Compound; Space group; Case; measured; Functional; Remark; ΔEf [eV/atom]
stishovite (SiO2); P42/mnm; -; formation enthalpy -874.4 kJ/mol (stishovite, 298 K); r2SCAN+D3(BJ); -; -2.9
Bi₃SbS₂Te₃Se; Cm; -; -; r2SCAN+D3(BJ); -; -0.3
NbOI2; C2; sheet, 1 layer; -; MACE-MPA-0 (machine-learned potential); doubtful: it includes the strain energy of another functional's geometry; -1.4
chalcopyrite CuGaSe2; I-42d; -; formation enthalpy -316.6 kJ/mol, or -0.8203 eV/atom; DFT (LDA); doubtful: it includes the strain energy of another functional's geometry; -0.4
AuBiTe4; P2/m; -; -; AM05; doubtful: it includes the strain energy of another functional's geometry; -0.1
TaNbCN; Pmm2; -; -; DFT-PBE; -; -0.7
ordered Cs₀.₅Rb₀.₅SrCl₃; Amm2; -; -; DFT-PBEsol; doubtful: it includes the strain energy of another functional's geometry; -2.3
zinc-blende GaAs; F-43m; -; formation enthalpy -71 kJ/mol; DFT-PBEsol; doubtful: it includes the strain energy of another functional's geometry; -0.3
Ge₂SiC; P3m1; -; -; DFT-PBE; -; 0.5
CaCo₂S₄; Fd3̄m; -; -; PET-OMat-S (machine-learned potential); -; -0.7
Mg2SnSiN4; I-4; -; -; PW91; doubtful: it includes the strain energy of another functional's geometry; -0.9
InSb₃Se₂Te₄; Pm; ultrathin sheet, 1 layer thick; -; r2SCAN+D4; doubtful: it includes the strain energy of another functional's geometry; -0.2
Zr₂BC; R3̄m; -; -; PET-OMat-S (machine-learned potential); -; -0.7
GeSiAs₂O; Cc; -; -; PBE+D3(BJ); doubtful: it includes the strain energy of another functional's geometry; -0.5
ScNb₂VB₄; Amm2; -; -; DFT-r2SCAN; -; -0.7
Li₂HfO₃ (lithium hafnate); C2/m; -; Li2HfO3 (monoclinic, C2/c): formation enthalpy -1774 kJ/mol (298 K); rVV10; doubtful: it includes the strain energy of another functional's geometry; -3.0
ordered Ta₀.₂₅Nb₀.₇₅C; Pm3̄m; -; -; PET-OMAD-S (machine-learned potential); -; -0.6
Cs₂PO₃F (cesium monofluorophosphate); Pnma; -; -; DFT (LDA); doubtful: it includes the strain energy of another functional's geometry; -2.7
LuLaB₈; Pmc2₁; -; -; MACE-MPA-0 (machine-learned potential); -; -0.6
Hg₂Ba₄CoCuO₈; I4/mmm; -; -; WC; doubtful: it includes the strain energy of another functional's geometry; -1.8
InScTe3; Cm; -; -; DFT (LDA); doubtful: it includes the strain energy of another functional's geometry; -0.7
ordered Sc₀.₆Ga₀.₄N; C2/m; -; -; PET-OMat-S (machine-learned potential); -; -1.2
Fe2SeTe; P-6m2; -; -; PW91; doubtful: it includes the strain energy of another functional's geometry; 0.2
SnF4; I4/mmm; sheet, 1 layer; -; PET-MAD-S 1.6+D3(BJ) (machine-learned potential); -; -2.6
TaW₃S₈; P6̄m2; -; -; DFT (LDA); doubtful: it includes the strain energy of another functional's geometry; -1.1
LaY₃Al₈; P4̄m2; -; -; PET-OMAD-S (machine-learned potential); -; -0.5
ordered In₀.₅Ga₀.₅Se; P3̄m1; -; -; DFT (LDA); doubtful: it includes the strain energy of another functional's geometry; -0.5
ordered Hf₀.₅Ti₀.₅Si₂; Amm2; -; -; DFT-PBE; -; -0.6
Li2CuAlAs2; R3m; -; -; DFT-PBEsol; -; -0.4
SnGe₂S₂O₄; P1; -; -; DFT-PBE; -; -1.0
KTaO₃ (potassium tantalum oxide); C2/m; -; KTaO3 (perovskite, Pm-3m): formation enthalpy -1408 kJ/mol (powder, calorimetry); SevenNet-l3i5 (machine-learned potential); -; -2.7
Fe₃NiSb₇As; Pm; -; -; DFT-PBE; -; -0.1